First-principles data

PBE+U gives Rb2MnO3 (C2/c, #15) a density of 4.12 g/cm³. r2SCAN predicts that Y3Au3Sb4 (I-43d, #220) has a heat of formation of -0.93 eV/atom. r2SCAN predicts that NaMn4AsSe3 (Pmm2, #25) has a magnetic moment of 0.00 μB per atom. r2SCAN gives Ba2NdRuO6 (C2/m, #12) a heat of formation of -2.65 eV/atom. PBE gives Pt5Al3 (Cmmm) a shear modulus G of 70.2 GPa and a Young's modulus (Y) of 189 GPa. r2SCAN gives K2PbO2F2 (I4/mmm) a calculated band gap of 0.00 eV. r2SCAN+U gives Ba2CrO4 (Cmce, #64) a maximum local magnetic moment of 1.70 μ_B, a magnetization of 0.00 T and an energetic preference for ferromagnetism over the lowest-lying alternative ordering of -26 meV per magnetic atom. r2SCAN+rVV10 gives BaV2O6 (C2/m, #12) a shear modulus G of 44 GPa and a Young's modulus (Y) of 112 GPa. PBE predicts that Cs2MgTiS4 (Fddd, #70) has a magnetic moment of 0.00 μB per atom. PBE predicts that Gd2Co6Ni11 (R-3m, #166) has an atomic volume of 12.7 Å3/atom. r2SCAN predicts that Na2AgCd2O2F3 (I4mm, #107) has a density of 5.90 g/cm³, a formation energy with respect to competing phases of 77 meV atom⁻¹ and an atomisation energy per atom of 3.43 eV/atom. r2SCAN predicts that NaYPt2As2 (P63/mmc, #194) (spin-unpolarized) has a shear modulus G of 26 GPa and a Young's modulus (Y) of 70 GPa. PBE predicts that La3Al (Pnma, #62) has an atomic volume of 31.8 Å3/atom. G0W0 from r2SCAN gives Rb2Ba(O2)2 (Ibam, #72) (start: r²SCAN) a smallest vertical quasi-particle gap at the G₀W₀ level with an r²SCAN reference of 5.62 eV and a direct QP gap minus fundamental QP gap (G_0W_0 from r2SCAN) of 0.00 eV. r2SCAN predicts that the (110) surface of L12 TiIr3 (Pm-3m) has a specific surface energy of 3.02 J m-2. HSE06 predicts that InAsF6 (R-3m, #166) has an atomic volume of 16.9 Å3/atom. LAK predicts that Na5Al2P (P-6m2) has a magnetic moment of 0.00 μB per atom. r2SCAN gives SrNi3P3 (Pm-3n) a density of 5.04 g/cm³, a formation energy with respect to competing phases of 97 meV atom⁻¹, an atomisation energy per atom of 4.38 eV/atom and a DOS at the Fermi level of 0.60 per eV per atom. optB86b-vdW predicts that AuPS4 (P-1) has a magnetic moment of 0.00 μB per atom. Experimentally, Cu3PSeS3 (Pmn21) has a band gap of 2.06 eV (photoelectrochemical analysis). DD-r2SCANH with spin-orbit coupling gives Cu3PSeS3 (Pmn21, #31) a calculated band gap of 1.79 eV. HSEsol gives ordered Rb0.5Li0.5AlSe2 (P21/m, #11) an atomic volume of 26.0 Å3/atom. r2SCAN gives TiBeGe (I4/mmm, #139) a bulk elastic modulus of 132 GPa. HSE06 predicts that KLu2F7 (Cmmm, #65) has a calculated band gap of 9.05 eV. As measured, LiBa2OsO6 (Fm-3m) has a volume of 13.31 Å³/atom (diffraction). PBE gives double perovskite LiBa2OsO6 an atomic volume of 13.6 Å3/atom.